crystal  symmetry  system  theory  result  experimental value
CoPt<sub>2</sub>Zn  No. 47  -  r2SCAN meta-GGA  NN Co–Pt separation 2.65 Å; NN Pt–Zn separation 2.67 Å  -
GdCuPb  No. 194  Mössbauer signal from 155Gd nuclei  r2SCAN meta-GGA  δ(Gd) relative to the SmPd<sub>3</sub> source 0.55 mm/s; signed quadrupole coupling constant (QCC) of Gd -1.28 mm/s; principal component of the electric field gradient at the gadolinium site -2.90 ×10²¹ V/m²; quadrupole asymmetry parameter for gadolinium 0.07  -
C<sub>8</sub>H<sub>22</sub>I<sub>6</sub>N<sub>2</sub>  No. 2  -  r²SCAN+rVV10  mean atomic volume 13 A^3/atom  volume = 13.78 Å³/atom (100 K, diffraction)
Zr<sub>3</sub>Si  No. 62  -  r2SCAN meta-GGA  lightness in the CIE L*a*b* color space 78; a* value 0.00; CIE 1976 b* coordinate 3; chroma C* 3  -
La<sub>2</sub>Ir<sub>3</sub>Si  No. 166  -  r2SCAN meta-GGA  interband imaginary permittivity ε″ at 0.5 eV 63; interband imaginary permittivity ε″ at 0.75 eV 48; interband imaginary permittivity ε″ at 1 eV 36; interband imaginary permittivity ε″ at 1.25 eV 27; interband imaginary permittivity ε″ at 1.5 eV 28; interband imaginary permittivity ε″ at 2 eV 21  -
Mg2NbPt9  P4/mmm  -  r2SCAN meta-GGA  NN Mg–Pt separation 2.75 Å; NN Nb–Pt separation 2.77 Å; shortest Pt–Pt bond length 2.77 Å  -
C<sub>23</sub>H<sub>14</sub>N<sub>2</sub>  No. 4  -  r²SCAN+rVV10  E<sub>hull</sub> 184 meV/atom; atomization energy per atom 5.59 eV/atom; mass density 1.46 g cm⁻³  -
TaMoTe<sub>4</sub>  No. 31  -  r²SCAN+rVV10  Ta-5d N(E<sub>F</sub>) per eV per Ta atom 0.55; Mo-4d N(E<sub>F</sub>) per eV per Mo atom 0.65; Te-5s N(E<sub>F</sub>) per eV per Te atom 0.011; Te-5p N(E<sub>F</sub>) per eV per Te atom 0.25  -